DFT results

Crystal & Symmetry & Case & expt. & Method & Remark & Volume [Å³/atom] \\
\hline
AgZnInTe3 & Cm & - & - & MACE-MPA-0 (machine-learned potential) & - & 33.2 \\
ordered Ti$_{5}$Ta$_{0.5}$Nb$_{0.5}$ & C2/m, monoclinic & ε$_{biax}$ = +1.2% in the (001) plane & - & hybrid DFT (HSE06) & - & 17.6 \\
Ti$_{4}$MnPd$_{3}$ & P4/mmm, tetragonal & - & - & DFT (r2SCAN) & - & 14.8 \\
LiMgAg2Au3 & C2 & - & - & N12 & - & 18.3 \\
ordered SrPdGe$_{0.5}$Si$_{0.5}$ & P4mm, tetragonal & - & - & DFT (PBEsol) & - & 22.6 \\
LiMnAsO & Pmma, orthorhombic & - & - & DFT (r2SCAN) & - & 14.2 \\
C$_{10}$H$_{2}$CuF$_{12}$O$_{4}$ & P$\bar{1}$, triclinic & - & volume = 12.02 Å³/atom (100 K, diffraction) & r²SCAN+D3(BJ)-ATM & - & 11.7 \\
W2Re2S7Te & Pm & - & - & DFT-LDA & - & 17.5 \\
FeCo$_{3}$Pt$_{3}$ & Cm, monoclinic & - & - & EAM (force field) & - & 12.5 \\
Ag2CuPbSe4 & I-4 & - & - & DFT (r2SCAN) & - & 26.2 \\
RbMgNaTe2 & I-4m2 & - & - & hybrid DFT (HSE06) & - & 35.4 \\
LuScMn$_{4}$C$_{4}$ & F222, orthorhombic & ε$_{biax}$ = +1.2% in the (001) plane & - & PET-MAD-S 1.6 (machine-learned potential) & - & 10.9 \\
Sn$_{4}$CdTe$_{5}$ & I4, tetragonal & - & - & PET-OMAD-S (machine-learned potential) & - & 30.1 \\
ordered Hf$_{0.5}$Ti$_{1.5}$SiC$_{3}$ & P3m1, trigonal & - & - & DFT (PBEsol) & - & 12.5 \\
SbAlAs2 & P3m1 & - & - & DFT (r2SCAN) & - & 29.2 \\
L12 Pt$_{3}$Sn & - & +1% axial strain in the [111] direction & unstrained Pt3Sn (Pm-3m): volume = 16.00 Å³/atom (diffraction) & r²SCAN-L & - & 16.8 \\
HfZr3Se12 & Cm & +1.5% uniaxial strain along [010] & - & SevenNet-0+D3(BJ) (machine-learned potential) & - & 22.4 \\
H$_{4}$Hg$_{2}$P$_{2}$BrCl & Pmm2, orthorhombic & - & - & rev-vdW-DF2 & - & 20.5 \\
Zr$_{4}$Ti$_{2}$TaBi & Amm2, orthorhombic & - & - & hybrid DFT (HSE06) & - & 21.1 \\
Au5NiP & P4/mmm & - & - & hybrid DFT (HSE06) & - & 16.9 \\
ZnTe & P6422 & - & ZnTe (F-43m): volume = 28.22 Å³/atom (diffraction) & DFT (PBEsol) & - & 25.1 \\
ordered Ag$_{2}$Cd$_{0.5}$Hg$_{0.5}$Br$_{4}$ & Amm2, orthorhombic & - & - & DFT (r2SCAN) & - & 32.1 \\
Ga$_{2}$InB$_{2}$As$_{5}$ & Imm2, orthorhombic & - & - & DFT (PBEsol) & - & 19.4 \\
Ir$_{12}$Co$_{2}$Ni & I4/m, tetragonal & ε$_{biax}$ = +0.8% in the (001) plane & - & DFT (r2SCAN) & doubtful & 13.8 \\
TaNb$_{2}$Cr$_{2}$N$_{5}$ & Imm2, orthorhombic & pressurized to 15 GPa & - & hybrid DFT (HSE06) & - & 9.5 \\
RhPdNi2Ge2 & P4mm & - & - & DFT (r2SCAN) & - & 13.2 \\
NiAlPb & F-43m & - & - & DFT-LDA & - & 17.6 \\
V$_{3}$FeAl$_{2}$C$_{2}$ & P3m1, trigonal & ε$_{biax}$ = +1% in the (0001) plane & - & DFT (r2SCAN) & - & 11.7 \\
hexagonal WC & P-6m2 & -1.5% biaxial strain in the (11-20) plane & unstrained WC (P-6m2): volume = 10.32 Å³/atom (diffraction) & r²SCAN+SOC & - & 10.2 \\
CoAl$_{7}$ & Fm$\bar{3}$m, cubic & - & - & r²SCAN+rVV10 & - & 14.6 \\
ScAuSn$_{5}$ & P4/mmm, tetragonal & - & - & DFT (PBEsol) & - & 24.5 \\
GeCl2Br2 & C2/c & at 4.5 GPa & - & rev-vdW-DF2 & - & 24.3 \\